DFT results

Formula	Symmetry	System	experimental value	Functional	Remark	Result
Fe$_3$Ni$_3$Ga$_2$	Fmmm	-	-	HSEsol	doubtful: it relaxed to a cell whose proportions differ from the given one's by over 8%	calculated electronic band gap 0.00 eV
Cu$_2$MnSiSe$_4$	I$\bar{4}$2m	-	-	DFT (LDA)	-	maximum spin magnetic moment on a single atom 4.077 μB
Ti$_2$Au$_3$Ag	P4mm	-	-	PET-OMat-S (machine-learned potential)	-	cell volume per atom 17.1 Å³/atom
Zn$_3$CdO$_2$S$_2$	C2	+1% biaxial strain in the (001) plane	-	DFT (PBEsol)	-	cell volume per atom 16.2 Å³/atom
SnMgSe$_2$	P6$_3$mc	-	-	TASK	-	calculated lowest direct bandgap 2.582 eV
SrMgCdAs$_2$O$_8$	R3	-	-	DFT (PBEsol)	-	cell volume per atom 12.5 Å³/atom
RuNiGe	P4/nmm	-	-	SevenNet-0 (machine-learned potential)	without LO-TO splitting	highest-frequency Γ mode without LO–TO splitting 287 cm-1
Al$_5$PSb$_4$	Imm2	-	-	DFT (r2SCAN)	-	direction-averaged hole mass m$_h$ (harmonic mean) 0.301 m₀
YGa$_2$Ge$_2$	P$\bar{3}$m1	-	-	MACE-MPA-0 (machine-learned potential)	-	cell volume per atom 21.4 Å³/atom
CsYIn$_2$Br$_5$Cl	P1	-	-	hybrid DFT (HSE06)	-	calculated electronic band gap 4.03 eV
TaRu5Si4	P4/mmm	-1.5% biaxial strain in the (110) plane	-	DFT (r2SCAN)	-	ε$_{zz}$ (z normal to the (110) plane) 1.600 %
tin dioxide	Ibam	-	SnO2 (P42/mnm): band gap = 3.6 eV (300 K, optical)	DFT (PBEsol)	-	calculated lowest direct bandgap 1.391 eV
LaCuO2	P63/mmc	-	-	SevenNet-0 (machine-learned potential)	-	elastic stiffness coefficient c$_{44}$ 10.92 GPa; ν$_{VRH}$ 0.387
LiCa$_2$PSe	P4/mmm	-	-	DFT (r2SCAN)	without LO-TO splitting	highest-frequency Γ mode without LO–TO splitting 712 cm-1
VIr2Rh	P4/mmm	-	-	DFT (PBEsol)	-	elastic stiffness coefficient c$_{13}$ 230.3 GPa; elastic stiffness coefficient c$_{33}$ 528.8 GPa; elastic stiffness coefficient c$_{44}$ 266.1 GPa; ν$_{VRH}$ 0.232; longitudinal acoustic velocity (polycrystalline average) 6.138 km s⁻¹; v$_t$ (polycrystal) 3.628 km s⁻¹
CuAg$_3$	P$\bar{6}$m2	-	-	PET-OMat-S (machine-learned potential)	-	E$_{form}$ 0.07 eV per atom
Ba$_3$SrNb$_2$O$_9$	P$\bar{3}$m1	-	-	DD-RSH-CAM	-	calculated lowest direct bandgap 5.926 eV
Ba$_3$Sr	P$\bar{6}$m2	-	-	hybrid DFT (HSE06)	without LO-TO splitting	highest-frequency Γ mode without LO–TO splitting 74 cm-1
NaAl2S3I	Cm	-	-	DFT (r2SCAN)	-	avg. NN distance at the Na site (4 neighbors) 2.888 Å
hafnium triselenide	P2$_1$/m	-	-	BEEF-vdW	-	cell volume per atom 25.5 Å³/atom
boron monoselenide	P$\bar{3}$m1	-	-	AFQMC	-	cohesive energy (E$_{coh}$) 4.564 eV per atom
BaSr3Zn2As2Sb2	Pm	-	-	MACE-MPA-0 (machine-learned potential)	-	cell volume per atom 32.7 Å³/atom
LiCdCl3	Pm-3m	-	-	HSE06@PBE	-	calculated lowest direct bandgap 4.054 eV
SrMgAsH	P3m1	-	-	DFT (PBEsol)	doubtful: it relaxed to a cell whose proportions differ from the given one's by over 8%	direction-averaged hole mass m$_h$ (harmonic mean) 0.325 m₀; shear modulus (VRH average) 23.77 GPa; VRH-averaged elastic modulus E 58.38 GPa; elastic stiffness coefficient c$_{11}$ 109.3 GPa; elastic stiffness coefficient c$_{12}$ 54.62 GPa
InGaAl2N4	P-42m	at 10 GPa	-	N12	-	cell volume per atom 11.0 Å³/atom
cubic spinel germanium nitride	-	-	density = 6.57 g/cm³ (γ, spinel), a = 8.213 Å (powder, X-ray diffraction)	DFT (r2SCAN)	-	ρ$_{calc}$ 6.542 g/cm³; average nearest-neighbor distance 1.923 Å; lattice parameter along the a axis 8.224 Å; closest interatomic contact involving germanium 1.896 Å
Ba$_2$Ag$_2$AsBi	P$\bar{6}$m2	-	-	DFT (PBEsol)	without LO-TO splitting	highest-frequency Γ mode without LO–TO splitting 157 cm-1
Sr$_3$SSe$_2$	P$\bar{3}$m1	-	-	DFT (PBEsol)	-	cell volume per atom 28.8 Å³/atom
In$_3$Ga$_3$P$_5$As	P3m1	-	-	optB86b-vdW	-	calculated lowest direct bandgap 0.206 eV
ScAl$_3$N$_4$	Amm2	at 2 GPa	-	DFT (r2SCAN)	-	calculated lowest direct bandgap 3.724 eV
Zr2Mg	I4/mmm	on the lattice of Zr2Cd	-	DFT (PBEsol)	-	lowest Γ-point phonon frequency excluding acoustic modes (imaginary reported as negative) 121.1 cm-1; phonon-limited in-plane resistivity ρ$_{ab}$ at 300 K 29.79 micro-ohm cm; phonon resistivity ρ$_{ph}$ parallel to c at T = 300 K 46.70 micro-ohm cm; electron-phonon interaction constant lambda 0.487; mean free path of electrons at 300 K 4.707 nm
MgInAlS$_4$	I$\bar{4}$	-	-	r2SCAN+D4	-	mean high-frequency relative permittivity 4.505; directionally averaged long-wavelength refractive index 2.122; extraordinary minus ordinary refractive index 0.025